{"compound": "tetragonal MgTi2Mo", "space_group": "#123", "method": "SevenNet-0 (machine-learned potential)", "remark": "doubtful: it relaxed to a cell whose proportions differ from the given one's by over 8%; without LO-TO splitting", "ω_max(Γ) [1/cm]": 222}
{"compound": "tetragonal potassium niobium oxide", "space_group": "#99", "system": "-4.5% [001] uniaxial strain", "method": "DFT (LDA)", "remark": "without LO-TO splitting", "ω_max(Γ) [1/cm]": 638, "experimental value": "unstrained KNbO3 (orthorhombic perovskite, Amm2): highest zone-centre phonon = 602 cm⁻¹ (ceramic, 300 K, Raman scattering)"}
{"compound": "cubic HfAuPtZn", "space_group": "#216", "method": "DFT-HSE06", "remark": "without LO-TO splitting", "ω_max(Γ) [1/cm]": 142}
{"compound": "TiCoSi", "space_group": "P4/nmm", "system": "at 15 GPa", "method": "DFT-PBEsol", "remark": "without LO-TO splitting", "ω_max(Γ) [1/cm]": 477}